[r²SCAN+rVV10] In2BiSb [I-42d]: γ (most stable face and termination) = 0.43 J/m^2
[r²SCAN] LaPt3Al2 [P6/mmm]: elongation of the equilibrium morphology = 1.03, flatness of the Wulff polyhedron = 1, Wulff area ratio A_{hkl}/A_total for the dominant form = 35 %, weighted surface energy γ̄ (Wulff shape) = 1.452 J/m^2, energy of formation of a 5 nm nanocrystal = -0.984 eV atom⁻¹, sphericity of the equilibrium crystal shape = 0.95
[r²SCAN] Pd5GaAl2 (2 2 1) [Cmmm]: E_vac − EF = 4.83 eV
[r²SCAN] Heusler Fe2TiGa (1 1 0): E_vac − EF = 4.35 eV
[r²SCAN+rVV10, against HSE06's band edges] CdZn2Se3 [Cc], Tl-for-Zn substitution: donor ionization energy = 0.59 eV, ionization energy of the deepest defect level, measured from the nearer band edge = 0.59 eV
[r²SCAN] Sc2SbS (10-14) [R-3m] (remark: on (10−14), N next to Sc, H to Sb and Sc): r2SCAN NH3(g) dissociative chemisorption barrier = 0.62 eV, ΔE‡_diss(NH3*, r²SCAN) = 1.65 eV, energy of the NH3 dissociation transition state with the r2SCAN functional = 0.625 eV
[r²SCAN] RbHf2N3 [I4/mmm]: theoretical density = 8.60 g cm⁻³, formation energy ΔEcp relative to the most competing phases = 12 meV atom⁻¹, cohesive energy (E_coh) = 6.18 eV atom⁻¹
[r²SCAN] V5C2 (1 1 0) [C2/c]: γ_surf = 3.19 J/m^2
[HSEsol] In2O(PO4) [P-1]: theoretical electronic band gap = 3.47 eV
[r²SCAN] SrAl2O4 [Cmcm]: average volume per atom = 10.3 Å³ per atom; vs measured: SrAl2O4 (P21): volume 13.71 Å³/atom (diffraction)
[revTPSS] Zr10Si3Sb3 [P-62m]: magnetization M = 0.00 μ_B/atom
[band alignment (HSE06, as a correction to r²SCAN+U)] MgNi3O4 (1 0 0) [Pm-3m], against: GaAs (remark: from the mean of two faces 0.4 eV apart): HSE06 conduction band offset relative to GaAs = 2.85 eV, hole barrier height Φh from GaAs (HSE06) = 0.47 eV, minimum carrier injection barrier from GaAs at the lowest-energy surface in HSE06 = 0.47 eV
[r²SCAN] RbNaTe5 [Cm]: theoretical density = 4.59 g cm⁻³, formation energy ΔEcp relative to the most competing phases = 49 meV atom⁻¹, cohesive energy (E_coh) = 2.42 eV atom⁻¹
[r²SCAN] Ba3Ag11 [Immm]: theoretical density = 7.80 g cm⁻³, formation energy ΔEcp relative to the most competing phases = 21 meV atom⁻¹, cohesive energy (E_coh) = 2.87 eV atom⁻¹, DOS(EF) = 0.31 per eV per atom
[r²SCAN] Fe5Ni4 [I4/mmm]: bulk modulus = 192 GPa
[the study of a defect (r²SCAN, against HSE06's band edges)] Zn2GaO2N [Cmc21], interstitial H: defect formation energy for a midgap Fermi level, minimized over the allowed atomic chemical potentials = 0.47 eV
[r²SCAN] Lu2Te4O11 [C2/c]: bulk modulus = 66 GPa
[r²SCAN] ZrCuAu [I4mm]: average volume per atom = 17.1 Å³ per atom
[r²SCAN] MgGaAlS4 [I-4]: magnetization M = 0.00 μ_B/atom
[GGA-PBEsol] CuSb [P63/mmc]: bulk modulus = 98 GPa
[r²SCAN+rVV10] ScInTe3 [R-3m]: theoretical density = 5.36 g cm⁻³, cohesive energy (E_coh) = 3.77 eV atom⁻¹
[r²SCAN] V72ZnGe23N24 [Fmm2]: formation energy from the elements = -0.80 eV atom⁻¹
[PET-MAD] ThGe3 (1 1 1) [Pm-3m]: machine learning force field (MLFF) energy of nondissociative H2 adsorption at MLFF-relaxed geometries = -0.35 eV
[r²SCAN] Ga24WB7N32 [P1]: average volume per atom = 10.4 Å³ per atom
[r²SCAN] LaNiCd [Cmcm]: magnetization M = 0.00 μ_B/atom
[r²SCAN] Cu3Sn [P63/mmc]: average volume per atom = 14.0 Å³ per atom; vs measured: Cu3Sn (Cmcm): volume 14.29 Å³/atom (293 K, diffraction)
[r²SCANh] Rb4YBi(IO3)10 [C2]: average volume per atom = 17.1 Å³ per atom
[r²SCAN+rVV10] CdZn3Se4 (1 2 0) [Pmn21]: γ_surf = 0.49 J/m^2
[r²SCAN] Nd2AlGe2As4 [C2/m]: rigidity modulus = 23 GPa, modulus of elasticity in tension = 57 GPa
[r²SCAN+U] Sc2TiO5 [Cmc21]: magnetization M = 0.00 μ_B/atom
[r²SCAN+rVV10] L12-ordered Pt3Cu (2 2 1): γ_surf = 2.26 J/m^2
[HSE06 with spin-orbit coupling where it matters, at 300 K] CuAu-ordered GaAlAs2 [P-4m2]: HSE06 density-of-states hole mass mdh = 0.60 m₀